r²SCAN gives SrRhHgH (#187) a volume of 18.5 Å³/atom.

r²SCAN predicts that SrMgIn2O5 (#63) has a volume of 12.6 Å³/atom.

r²SCAN gives BaLaO(BO3) (#187) a volume of 15.8 Å³/atom.

optB86b-vdW predicts that Hg3BeF4 (I-4) has a volume of 19.8 Å³/atom.

r²SCAN predicts that tungsten phosphide (#187) has a volume of 14.5 Å³/atom. Experiment gives WP (Pnma) a volume of 14.39 Å³/atom (diffraction).

r²SCAN gives YbHgSn (#186) a volume of 25.7 Å³/atom.

r²SCAN+rVV10 gives wurtzite zinc polonide a volume of 31.1 Å³/atom. In experiments on ZnPo (F-43m), the volume is 31.39 Å³/atom (diffraction).

r²SCAN+rVV10 predicts that AuGaTe2 (#122) has a volume of 29.6 Å³/atom.

r²SCAN predicts that LuNi2B2C (I4/mmm) has a volume of 10.4 Å³/atom.

r²SCAN+rVV10 gives PbInI5 (#85) a volume of 43.3 Å³/atom.

r²SCAN predicts that LaCo2B2C (I4/mmm) (no spin) has a volume of 11.5 Å³/atom.

r²SCAN gives NbCoP2 (#194) a volume of 13.8 Å³/atom.